Computed values

DFT (r2SCAN) run on Y₂Zn₁₅Ga₂ [R3̄m, #166] finished: formation energy from the elements = -0.28 eV/atom
DFT (r2SCAN) run on Pb₃CuGe₅O₁₄ [C2/c, #15] finished: formation energy from the elements = -1.61 eV/atom
DFT (r2SCAN) run on LiGeS2 [P-1] finished: formation energy from the elements = -0.82 eV/atom
DFT (r2SCAN) run on YSc2N [R-3m] finished: formation energy from the elements = -0.97 eV/atom
DFT (r2SCAN) run on Zr3VSe6 [R-3] finished: formation energy from the elements = -1.48 eV/atom
DFT (r2SCAN) run on LaNiPdAl5 [Imm2] finished: formation energy from the elements = -0.69 eV/atom
DFT (r2SCAN) run on Ba2Eu3Si7 [P-62m] finished: formation energy from the elements = -0.59 eV/atom
DFT (r2SCAN) run on Ti₆InGe [Amm2, #38] finished: formation energy from the elements = -0.30 eV/atom
DFT (r2SCAN) run on Ba₂AuZn₆Al [C2/m, #12] finished: formation energy from the elements = -0.28 eV/atom
DFT (r2SCAN) run on Cs₅AgF [C2/c, #15] finished: formation energy from the elements = -0.75 eV/atom
DFT (r2SCAN) run on CaNbVIr2 [I-4m2] finished: formation energy from the elements = -0.50 eV/atom
DFT (r2SCAN) run on LiP₄N₇ [C2/c, #15] finished: formation energy from the elements = -0.61 eV/atom
r2SCAN+rVV10 run on RbNaTlSb [R3m, #160] finished: formation energy from the elements = -0.41 eV/atom
r2SCAN+U run on CaMn2HfO6 [R3] finished: formation energy from the elements = -2.83 eV/atom
DFT (r2SCAN) run on SrCaPd2 [Fm-3m] finished: formation energy from the elements = -0.57 eV/atom
DFT (r2SCAN) run on CrFe [P4/nmm] finished: formation energy from the elements = 0.15 eV/atom
DFT (r2SCAN) run on Zr₆Fe₂Pd [Immm, #71] finished: formation energy from the elements = -0.11 eV/atom
r2SCAN+rVV10 run on C₅H₃NO₃S [Pna2₁, #33] finished: formation energy from the elements = -0.12 eV/atom
r2SCAN+rVV10 run on CsICl₂ [R3̄m, #166] finished: formation energy from the elements = -1.28 eV/atom
r2SCAN+U run on BaCoFeCmO₆ [Cm, #8] finished: formation energy from the elements = -2.27 eV/atom
DFT (r2SCAN) run on Rb3K2PuO6 [C2/m] finished: formation energy from the elements = -2.08 eV/atom
DFT (r2SCAN) run on Sc₂MgAu₄Zn [R3̄m, #166] finished: formation energy from the elements = -0.71 eV/atom
DFT (r2SCAN) run on Ca₂RhZrO₆ [P2₁/c, #14] finished: formation energy from the elements = -2.72 eV/atom
r2SCAN+rVV10 run on ZrTe₂ [R3̄m, #166] finished: formation energy from the elements = -1.04 eV/atom [experimental value: ZrTe2 (P-3m1): formation enthalpy = -294.1 kJ/mol (powder, 298.15 K, fluorine combustion calorimetry)]